orthorhombic SmF3: calculated and measured properties

Volume. In the lab it is 13.00 Å³/atom (diffraction). Calculations give 12.77 Å³/atom with r2SCAN.

Density. Measurements give 6.64 g/cm³ (YF3 type, after shock compression) and 6.643 g/cm³ (orthorhombic YF3 type, X-ray density, X-ray diffraction). Calculations give 6.71 g/cm³ with r2SCAN.

Formation energy. Measurements give -1669 kJ/mol, or -4.325 eV/atom (formation enthalpy, 298.15 K, calorimetry). Calculations give -4.492 eV/atom with r2SCAN.